Computed values

Measurements on LiCaN (Pnma) find a formation enthalpy of -217 kJ/mol, or -0.749 eV/atom (powder, high-temperature oxide melt drop solution calorimetry). LiCaN (Pnma) was studied in r2SCAN meta-GGA, where its formation energy per atom equals -0.78 eV per atom.

CsNbSe2S (Cmc21) was studied in r2SCAN+rVV10, where its formation energy per atom equals -1.22 eV per atom.

Within r2SCAN+rVV10, averaged at 300 K, indium selenobromide (Pmn21, orthorhombic) is found to have an average effective mass of holes of 1.77 m_0.

Within r2SCAN meta-GGA, Mn2FeH2 (I4/mmm, tetragonal) is found to have a calculated density of 6.19 g/cm3, a decomposition energy ΔE_d (compound minus competing phases) of 122 meV atom⁻¹, a cohesive energy E_c of 3.10 eV per atom and an electronic density of states at the Fermi level N(E_F) of 0.64 per eV per atom.

Pb2Si3O8 (I-43m, cubic) was studied in r2SCAN meta-GGA (remark: without LO-TO splitting), where its highest Γ-point phonon frequency equals 1183 cm⁻¹.

bismuth telluride chloride (Pnma, orthorhombic) was studied in r2SCAN+rVV10, where its net spin moment equals 0.00 Bohr magnetons per atom.

CaPd2Zn2 (I4/mmm, tetragonal) was studied in r2SCAN meta-GGA, where its spectral width of the hyperbolic region equals 0.00 eV, its C* equals 12, its lightness in CIE L*a*b* colour space equals 85, its a* (redness/greenness) equals 3, its CIE b* equals 12 and its lowest plasma energy ħω_p over all polarisations equals 4.36 eV.

monoclinic yttrium(III) oxide (temperature: 300) was studied in r2SCAN meta-GGA, where its maximum directional lattice thermal conductivity at 300 K from the Boltzmann transport equation with r2SCAN equals 5.22 W/(m K), its r2SCAN-BTE orientationally averaged lattice thermal conductivity at 300 K in the isotopically pure limit equals 4.53 W/(m K), its τ_4ph⁻¹/τ_tot⁻¹ for heat-carrying modes (r2SCAN-BTE, T = 300 K) equals 12 % and its thermal-conductivity-weighted median phonon mean free path at 300 K from r2SCAN BTE calculations equals 30.2 nm.

MgAu2Sn2 (P-4m2, tetragonal) was studied in r2SCAN meta-GGA, where its spectral width of the hyperbolic region equals 0.00 eV, its C* equals 20, its lightness in CIE L*a*b* colour space equals 89, its a* (redness/greenness) equals -3, its CIE b* equals 20 and its lowest plasma energy ħω_p over all polarisations equals 5.89 eV.

Within an optimally tuned hybrid (PBE-based, with a spin-orbit correction), CsTlSb2O4 (C2, monoclinic) is found to have an excess of the minimum direct energy gap over E_g as predicted by the optimally tuned hybrid of 0.45 eV.

When Sn(SCN)2 (P-1) is measured, the optical gap is 3.37 eV (powder, diffuse reflectance). Sn(SCN)2 (P-1) was studied in HSE06 hybrid DFT, where its theoretical band gap equals 3.16 eV.

Within r2SCAN+rVV10, from the Fermi surface, Rh3InPb2 (P63/mmc) is found to have a ⟨ħω_p⟩ of 3.96 eV.

Within a calculation of effective masses (r2SCAN on HSE06's structure, without spin-orbit coupling), Mg4ScPS4 (Cm, monoclinic) is found to have a largest principal effective mass of holes of 12.51 m_0, an energy separation between the highest and second-highest valence bands at the VBM k-point of 0.27 eV, a smallest splitting between the lowest and next conduction bands near the conduction band minimum of 0.40 eV, a minimum splitting between the top two valence bands near the VBM of 0.23 eV, an absolute CBM offset between spin channels of 0.00 eV and a splitting between the spin-up and spin-down valence band maxima of 0.00 eV.

Within r2SCAN meta-GGA, YPd2In (Fm-3m) is found to have an electrical resistivity at 300 K of 22.1 μΩ·cm.

Within r2SCAN meta-GGA, thorium(IV) tungstate (I4/m, tetragonal) is found to have a theoretical band gap of 4.48 eV.

CaTlP (P4/nmm, tetragonal) was studied in r2SCAN+rVV10, for the best-conducting or the mean polarisation, where its lowest plasmon energy for the electric field along the most conductive direction or averaged over directions equals 12.36 eV.

Within a learned potential, quasi-harmonic to first order, on a structure that the potential relaxed and DFT didn't, cubic Laves phase LuCo2 is found to have an average linear thermal expansion coefficient at 300 K (machine-learning potential) of 12.0 ppm/K, a linear thermal expansivity α averaged over 300–1000 K with a machine-learned force field of 12.5 ppm/K, a mean Grüneisen constant at 300 K using a machine-learned force field of 1.61, an α_V K_T (300 K, ML potential) of 4.28 MPa/K, a linear thermal expansion coefficient along the a axis at 300 K from a machine-learning potential of 12.0 ppm/K and a b-axis CTE at 300 K (ML potential) of 12.0 ppm/K.

Within r2SCAN meta-GGA, Sn4O(PO4)2 (I-4, tetragonal) is found to have a theoretical Kane energy at the minimum direct band gap of 1.92 eV.

Within r2SCAN meta-GGA, BaLaAgBr6 (P-6, hexagonal) is found to have an electronic part of the relative permittivity (ε_el) of 4.12.

Within HSE06 with spin-orbit coupling, Ag3SnF7 (Cm, monoclinic) is found to have a conduction-band-edge spin splitting calculated with HSE06 of 0.000 meV, a HSE06+SOC band gap of 2.77 eV, a VB-edge spin splitting Δ_v from HSE06 of 60 meV, a CBM Rashba splitting coefficient calculated with HSE06 of 0.01 eV Å, a difference between the minimum direct gap and the fundamental gap (HSE06+SOC) of 0.09 eV and a valley splitting at the valence band maximum (HSE06) of 60 meV.

Within optB86b-vdW, silver tetrachloroaurate (C2/c, monoclinic) is found to have a net spin moment of 0.00 Bohr magnetons per atom.

Within HSE06+D3, Li3(NH2)2Br (C2, monoclinic) is found to have a theoretical band gap of 5.38 eV.

SrCu2As2 (P4/nmm, tetragonal) (face: (0 0 1)) was studied in r2SCAN, with faces that a learned potential relaxed and DFT didn't, where its nanoparticle formation energy ΔE_f at a size of 5 nm, using slab models relaxed only with a machine-learned interatomic potential equals -0.472 eV per atom.

Y3IrI3 (P63/mcm) was studied in r2SCAN+rVV10, where its net spin moment equals 0.00 Bohr magnetons per atom.

Within DD-r2SCANH with spin-orbit coupling, LiTaSi2O7 (P21, monoclinic) is found to have an E_g^dir − E_g (DD-r2SCANH) of 0.06 eV.

MgNi4Be3 (P4/mmm, tetragonal) was studied in r2SCAN meta-GGA, where its calculated density equals 6.03 g/cm3, its decomposition energy ΔE_d (compound minus competing phases) equals 30 meV atom⁻¹, its cohesive energy E_c equals 4.32 eV per atom and its electronic density of states at the Fermi level N(E_F) equals 0.28 per eV per atom.

Within r2SCAN meta-GGA, HoTa4C5 (I4/m, tetragonal) (remark: 4f moments left out) is found to have a net spin moment of 0.00 Bohr magnetons per atom.

K2TiGeSe4 (I-42m, tetragonal) was studied in r2SCAN+rVV10, where its formation energy per atom equals -1.11 eV per atom.

Within HSE06 hybrid DFT, LiAlS2 (Pmc21) is found to have a theoretical band gap of 4.39 eV.

Within r2SCAN+rVV10, Zn4SCl6 (F-43m, cubic) is found to have a net spin moment of 0.00 Bohr magnetons per atom.

TiZnSi (P4/nmm, tetragonal) was studied in r2SCAN meta-GGA, where its formation energy per atom equals -0.42 eV per atom.

HfTaSb (I4/mmm, tetragonal) was studied in the learned potential PET-MAD, at its own relaxed structure and not DFT's, where its volume after relaxation with a machine-learning potential only equals 20.60 Å³ per atom, its ΔE_f (MLIP-only relaxation) equals -0.371 eV per atom and its ML-predicted energy above hull at the ML-relaxed geometry equals 40 meV atom⁻¹.